First-principles data

According to GGA-PBEsol, a neutral Cr-on-Cu antisite in CuCrS2 (R3m) (28-atom cell) has a theoretical E_gap (HOMO-LUMO) of 0.000 eV.

According to GGA-PBEsol, the (110) surface of Heusler ScCu₂In (Fm3̄m, No. 225) (8.9 Å film) has an avg. NN distance r_NN of 2.697 Å, a film thickness (nucleus to nucleus) of 6.971 Å and a closest atom–atom distance of 2.692 Å.

At the PET-OMat-S (machine-learned potential) level, Cu₃TaS₂Te₂ (Cmm2, No. 35) shows a formation energy per atom of -0.5 eV per atom.

According to GGA-PBE, the (112̄0) surface of WC-type MoP (6.4 Å film) (remark: doubtful: it includes the strain energy of another functional's geometry) has a surface energy per unit area of 2.4 J m-2.

According to DFT-LDA, the (001) surface of MoCr2Ge6 (C222) (6.7 Å film) (remark: doubtful) has a WF of 4.4 eV.

According to PBE+D3(BJ), a sheet of TiMo2VTe8 (Pm) (1 layer) (remark: doubtful) has a WF of 4.8 eV.

At the r²SCAN level, a sheet of 4H-NbSe2 (P-6m2) (2 layers) shows a WF of 5.7 eV. Experiment gives NbSe2 (P63/mmc) a work function of 5.9 eV.

At the r²SCAN level, TaW (Cmmm, No. 65) shows a volume of 17 Å³/atom.

At the DFT-LDA level, the (100) surface of SrLaCuO4 (I4mm) (5.7 Å film) shows an avg. NN distance r_NN of 2.094 Å, a film thickness (nucleus to nucleus) of 4.641 Å and a closest atom–atom distance of 1.869 Å.

According to r²SCAN+D3(BJ), a freestanding sheet of LaOI (P4/nmm, No. 129) (1 layer) has a theoretical smallest valence-to-conduction band gap at the same k-point of 3.951 eV. Experiment gives bulk LaOI (P4/nmm) an optical gap of 4.82 eV (powder, diffuse reflectance edge).

According to GGA-PBEsol, a neutral nitrogen vacancy (V_N) (next to 1 Na, 2 Sc and 4 Zn) in NaScZn₄N₄ (P2/m, No. 10) (30-atom cell, from the pure elements) has a ΔE_f of 2.1 eV.

According to PBE+D3(BJ), HfZrSe2Te2 (Pm) has a mean interlayer distance of 6.351 Å.

At the PBEsol+D3 level, the (110) surface of fluorite-type Al₂Cu (8.1 Å film) shows a WF of 4.7 eV.

At the r²SCAN level, the (100) surface of Ga₂AlPAs₂ (I4̄m2, No. 119) (7.9 Å film) (remark: doubtful: it includes the strain energy of another functional's geometry) shows a surface energy per unit area of 0.8 J m-2.

According to GGA-PBE, the (010) surface of InSn (C2/m, No. 12) (8.5 Å film) has an avg. NN distance r_NN of 3.045 Å, a film thickness (nucleus to nucleus) of 5.678 Å and a closest atom–atom distance of 2.984 Å.

According to DFT-LDA, cubic ZnSe has a volume of 22 Å³/atom. When it is measured, the volume is 22.55 Å³/atom (diffraction).

According to DFT-LDA, a neutral selenium antisite on the tellurium site (Se_Te) (site 1 of 2) in In₂TeSe (Pmn2₁, No. 31) (32-atom cell, from the pure elements) (remark: doubtful: it includes the strain energy of another functional's geometry) has a ΔE_f of -0.3 eV.

At the GGA-PBE level, Sn3Ge (P3m1) shows a volume of 33 Å³/atom.

At the GGA-PBEsol level, the (0001) surface of ilmenite CdSnO₃ (10.0 Å film) shows an IP of 6.5 eV.

At the GGA-PBEsol level, CaSn₃Se₂S₂ (P4/mmm, No. 123) shows a polycrystalline shear modulus in the Voigt-Reuss-Hill approximation of 30.36 GPa, a Hill-averaged Young's modulus of 77.55 GPa and a highest zone-center phonon frequency of the computed cell of 203.4 cm^-1.

According to WC, GaB₃Sb₄ (P4̄3m, No. 215) has a bulk modulus B of 87 GPa.

At the DFT-LDA level, a sheet of InGaS2 (R3m) (3 layers) (remark: doubtful) shows an electron affinity χ of 5.3 eV.

At the r²SCAN level, HfZrBr₆Cl₂ (P1, No. 1) shows a theoretical E_gap of 3.2 eV.

At the GGA-PBEsol level, substitutional arsenic on the sulfur site (As_S) in BaPbS₂ (R3̄m, No. 166) (1 in 14) shows an a-axis lattice constant of 4.361 Å, a unit-cell edge length c of 21.15 Å, a mean dopant-site bond length (CN = 6) of 3.085 Å and a lattice volume change on a per-atom basis of 0.402 %.

At the GGA-PBE level, the (112̄0) surface of AgRu (P6̄m2, No. 187) (6.7 Å film) shows a DOS near E_F (about ±0.2 eV) of 1.069 states/eV per atom.

According to GGA-PBEsol, substitutional nitrogen on the oxygen site (N_O) (site 9 of 10) in Ta₂NbVO₁₀ (Pm, No. 6) (5% N) has an a-axis lattice constant of 3.878 Å, a lattice parameter b of 3.787 Å, a unit-cell edge length c of 12.76 Å, a mean dopant-site bond length (CN = 2) of 1.876 Å and a lattice volume change on a per-atom basis of 0.173 %.

At the GGA-PBEsol level, substitutional cobalt on the silicon site (Co_Si) (site 7 of 7) in GeSi₇ (R3m, No. 160) (1 in 28) shows an a-axis lattice constant of 3.856 Å, a unit-cell edge length c of 37.38 Å, a mean dopant-site bond length (CN = 4) of 2.212 Å and a lattice volume change on a per-atom basis of -1.330 %.

At the GGA-PBE level, the (101̄0) surface of CrMoN₂ (P6₃/mmc, No. 194) (9.6 Å film) (remark: doubtful) shows a WF of 4.8 eV.

According to GGA-PBE, HfVB₄ (Immm, No. 71) has a mass per unit volume of 8.350 g/cm3, an avg. NN distance r_NN of 1.982 Å, an a-axis lattice constant of 3.084 Å, a lattice parameter b of 5.314 Å, a unit-cell edge length c of 6.618 Å and an average bond length from Hf to its 12 closest atoms of 2.431 Å.

At the PBE+D3(BJ) level, Bi substituting for Se (next to 3 Mo) in MoWSe4 (P-6m2) (1 in 16) shows a substitution energy of 2.1 eV.

At the PBE+D3(BJ) level, the (110) surface of zinc-blende InP (F-43m) (8.4 Å film) (remark: doubtful: it includes the strain energy of another functional's geometry) shows a surface energy per unit area of 0.8 J m-2. Experimentally, it has a surface energy of 0.86 J/m² ((110) face, fracture surface energy).

At the BLYP level, the (001) surface of rock-salt HfN (13.5 Å film) shows a DOS near E_F (about ±0.2 eV) of 0.275 states/eV per atom.